[DFT (LDA)] TiMoC (titanium molybdenum carbide) (space group R3m) (remark: doubtful: it includes the strain energy of another functional's geometry): formation enthalpy = -0.44 eV per atom
[DFT-PBE] W2MoO9 (space group P-3m1) (remark: doubtful: it includes the strain energy of another functional's geometry): formation enthalpy = -2.02 eV per atom
[DFT (LDA)] Co₂RuPd₂Si₅ (cobalt ruthenium palladium silicide) (space group P4mm) (remark: doubtful: it includes the strain energy of another functional's geometry): formation enthalpy = -0.45 eV per atom
[PET-OMat-S (machine-learned potential)] Ru-Co compound Ru₃Co (space group Pmm2): formation enthalpy = 0.09 eV per atom
[PET-OMat-S (machine-learned potential)] CuNiSe2 (space group P3m1): formation enthalpy = -0.14 eV per atom
[DFT-PBEsol] GeSc2Se2Te2 (space group Imm2): formation enthalpy = -1.04 eV per atom
[optB88-vdW] VTiSi₄ (vanadium titanium silicide) (space group F222) (remark: doubtful: it includes the strain energy of another functional's geometry): formation enthalpy = -0.37 eV per atom
[vdW-DF2] LiBiO₂ (lithium bismuth oxide) (space group P4mm): formation enthalpy = -1.60 eV per atom
[PBE+U] Ag2CrSiO5 (space group P4/nmm): formation enthalpy = -1.76 eV per atom
[r2SCAN+rVV10] MoReTe₄ (molybdenum rhenium telluride), 2D sheet (remark: doubtful: it includes the strain energy of another functional's geometry): formation enthalpy = 0.00 eV per atom
[DFT-PBEsol] Ba₂TiSnSe₆ (barium titanium tin selenide) (space group P4/mmm): formation enthalpy = -1.13 eV per atom
[vdW-DF] YTaO4 (space group P-4m2): formation enthalpy = -3.29 eV per atom; vs expt.: YTaO4 (M' monoclinic, P2/c): formation enthalpy -2067 kJ/mol (powder, 298 K, oxide melt solution calorimetry with literature oxide enthalpies)
[DFT (LDA)] TaWCN (space group Pmm2) (remark: doubtful: it includes the strain energy of another functional's geometry): formation enthalpy = -0.76 eV per atom
[DFT-PBE] Mg2FeB6 (space group C2/m): formation enthalpy = -0.10 eV per atom
[MACE-MPA-0 (machine-learned potential)] Zr₂Al₃C₄ (zirconium aluminum carbide) (space group P6₃/mmc): formation enthalpy = -0.53 eV per atom
[MACE-MPA-0 (machine-learned potential)] ZnCu₂SiO₄ (space group P3̄m1): formation enthalpy = -1.20 eV per atom